Simulation summary

Ga3AlN4 in Cm, +3% biaxial strain in the (001) plane, other dimensions held by PET-OMat-S+D3(BJ) (machine-learned potential) => energy relative to the unstrained cell 25.97 meV/atom, mean in-plane stress, positive in tension 11.51 GPa
rutile VO₂ in P4₂/mnm, (110) biaxial strain, ε = -1.2% by DFT (PBEsol) => lattice constant a 4.521 Å, lattice constant c 2.772 Å, density 4.862 g/cm³, mean distance to the nearest neighbour 1.893 Å, shortest distance from O to its first shell of neighbours 1.887 Å, longest distance from O to its first shell of neighbours 1.921 Å [expt.: unstrained VO2 (rutile, P42/mnm): a = 4.54 Å (X-ray diffraction); unstrained VO2 (tetragonal, P42/mnm): density = 4.65 g/cm³ (theoretical density)]
AuIn in P4/mmm by revPBE+D3(BJ) (remark: without LO-TO splitting) => highest zone-center phonon frequency 110 cm⁻¹
B7 In1 N4 P4 in Pmm2 by PET-MAD-S 1.6+D3(BJ) (machine-learned potential) => lowest optical phonon at the zone centre (negative if imaginary) -46.83 cm⁻¹
rock-salt TiN in Fm-3m by DFT (PBE) => volume 10 Å³ per atom [expt.: volume = 9.49 Å³/atom (diffraction)]
AlPN2 in P-6m2 by PBE+D3(BJ) => volume 12 Å³ per atom
Bi1 Na1 S2 in R3̄m, P = 4.5 GPa by PBE0@PBE => theoretical smallest direct gap 2.731 eV [expt.: Bi1 Na1 S2 (alloy, Fm-3m): band gap = 1.4 eV (nanostructure, optical absorption)]
ordered ZnS₀.₇₅Se₀.₂₅ in P3m1 by RPBE => volume 22 Å³ per atom
4H-SiC in P6₃mc, (0001) biaxial strain, ε = -1.6% by DFT (PBE) => mean electron effective mass 0.35 electron masses [expt.: unstrained SiC (4H, P63mc): electron mass = 0.4 m_e (per valley with 3 valleys, used for Richardson constant on (0001))]
Ga2 O3 in P3₁21 by DFT (PBEsol) => density 4.681 g/cm³, mean distance to the nearest neighbour 1.811 Å, lattice constant a 5.179 Å, lattice constant c 8.589 Å, mean distance from the Ga site to its 3 nearest neighbours 1.838 Å [expt.: Ga2 O3 (α (corundum), R-3c): density = 6.4762 g/cm³ (297 K, X-ray density)]
Al2 C4 Ta1 Ti5 in P3m1, (0001) biaxial strain, ε = -1.2% by DFT (PBEsol) => density of states within about 0.4 eV of the Fermi level 0.331 states/eV per atom, energy relative to the unstrained cell 4.685 meV/atom, mean in-plane stress, positive in tension -4.839 GPa
Sb1 Se3 in P4/mmm, in the unit cell of AgSe₃ by PET-OMAD-S (machine-learned potential) => bulk modulus 90 GPa
Ge1 Ni2 Zn1 Zr2 in Amm2, -2% uniaxial strain parallel to [010] by MACE-MPA-0 (machine-learned potential) => volume 15 Å³ per atom
S2 Ti1 in P4₂/nmc, P = 4 GPa by GFN1-xTB (tight binding) (remark: doubtful) => density of states at the Fermi level 2.001 states/eV per atom
Hg2 S1 Te6 Zn5 in R3m by Stillinger-Weber (force field) => bulk modulus 52 GPa
Ni1 Si1 V1 in F4̄3m by rSCAN => net magnetic moment 0.3 μB per atom